DFT results

We ran rSCAN on a 2D slab of indium(III) iodide and found that its calculated direct band gap is 2.287 eV.
We ran mBJ on clausthalite (lead selenide) (-3% uniaxial strain along [111]) and found that its calculated direct band gap is 0.962 eV. As measured, unstrained PbSe (rocksalt, Fm-3m) has a smallest direct gap of 0.29 eV (300 K, direct).
When LiPSe₂ (space group Cm) is calculated with DFT-HSE06, the calculated direct band gap is 0.535 eV.
We ran DFT-PBE on CdZn₄O₅ (space group Imm2) and found that its calculated direct band gap is 0.491 eV.
We ran DFT-HSE06 on ruthenium diarsenide (space group Pnnm) (on the lattice of RuP2) and found that its calculated direct band gap is 1.595 eV.
When GeSn2N4 (space group P21/m) (-2% uniaxial strain along [001]) is calculated with HSE06@PBE, the calculated direct band gap is 1.867 eV.
When GeSi2 (space group Cm) (+1.5% biaxial strain in the (001) plane, other dimensions held) is calculated with DFT-PBEsol, the calculated direct band gap is 0.542 eV.
We ran DFT-PBE on hexagonal gallium nitride and found that its calculated direct band gap is 1.946 eV. In experiments on GaN (P63mc), the band gap is 3.34 eV.
We ran rev-vdW-DF2 on HfSSe (space group P3m1) (+3% biaxial strain in the (0001) plane) and found that its calculated direct band gap is 1.572 eV.
We ran GW (G0W0@PBE) on SnSiC₂ (space group P4̄m2) (+2.4% biaxial strain in the (001) plane, other dimensions held) and found that its calculated direct band gap is 2.432 eV.
We ran HSE06@PBE on Ge₄SSe₃ (space group Pm) (-0.5% biaxial strain in the (001) plane) and found that its calculated direct band gap is 1.503 eV.
When a 2D slab of bismuth selenide (+2% biaxial strain in its plane) is calculated with DFT-HSE06, the calculated direct band gap is 1.701 eV.
When gallium phosphide (space group R3̄m) (+3.6% biaxial strain in the (0001) plane, other dimensions held) is calculated with DFT-PBEsol, the calculated direct band gap is 0.758 eV. Measurements on unstrained GaP (F-43m) find a smallest direct gap of 2.88 eV.
We ran HSE06@PBE on Cd₆HgSeTe₆ (space group Cm) and found that its calculated direct band gap is 1.023 eV.
When GeHfO4 (space group Cmmm) is calculated with PBE0, the calculated direct band gap is 3.903 eV.
When O2-LiCoO2 (space group P63mc) is calculated with DFT-HSE06, the calculated direct band gap is 4.274 eV.
When beta-MgCl2 (space group P-3m1) is calculated with r²SCAN+D4, the calculated direct band gap is 6.455 eV. In the lab, MgCl2 (R-3m) shows a band gap of 9.2 eV.
We ran HSE06@PBE on Ge₅Si₃ (space group P3m1) and found that its calculated direct band gap is 0.948 eV.
When LiBGeO₄ (space group I4̄) is calculated with HSE06@PBE, the calculated direct band gap is 6.911 eV.
When Tl₂ZnZrS₄ (space group C2/m) (+3% biaxial strain in the (001) plane, other dimensions held) is calculated with DFT-PBE, the calculated direct band gap is 1.243 eV.
We ran PBE0@PBE on MgZnO₂ (space group P3m1) and found that its calculated direct band gap is 4.341 eV. Experiment gives MgZnO2 (alloy, P63mc) a band gap of 4.5 eV (film).
We ran GLLB-SC on CuGaI₄ (space group I4̄) (+1.5% biaxial strain in the (001) plane) and found that its calculated direct band gap is 3.259 eV.
When Zn₄Sn₂SiGeN₈ (space group P1) (-2% biaxial strain in the (001) plane) is calculated with PBE0@PBE, the calculated direct band gap is 3.201 eV.
When In₂GaN₃ (space group Cc) is calculated with DFT-r2SCAN, the calculated direct band gap is 0.504 eV.
When GeSi₅ (space group Cm) (+2.4% biaxial strain in the (001) plane, other dimensions held) is calculated with PBE0@PBE, the calculated direct band gap is 1.675 eV.
When GaAlO3 (space group R-3) is calculated with HSE06@PBE, the calculated direct band gap is 5.553 eV. Experiment gives GaAlO3 (alloy, R-3c) a band gap of 6.45 eV (film, XPS energy-loss onset).
We ran RPBE on Y₂S₂Se (space group P3̄m1) and found that its calculated direct band gap is 2.015 eV.
When Al₃P₂As (space group P3m1) is calculated with SCAN, the calculated direct band gap is 2.228 eV.
When FeTeSe (space group Pmn2₁) (+2% biaxial strain in the (001) plane) is calculated with WC, the calculated direct band gap is 0.540 eV.
When Hf₂IrAgSn₂ (space group R3m) (-0.8% uniaxial strain along [1-100]) is calculated with DFT-PBE, the calculated direct band gap is 1.245 eV.
When ZrSnO4 (space group Cmmm) (on the lattice of GeSnO4) is calculated with HSEsol, the calculated direct band gap is 4.564 eV.
When Si₅C₄Ge (space group I4̄) (+1% biaxial strain in the (001) plane) is calculated with HSE06@PBE, the calculated direct band gap is 1.934 eV.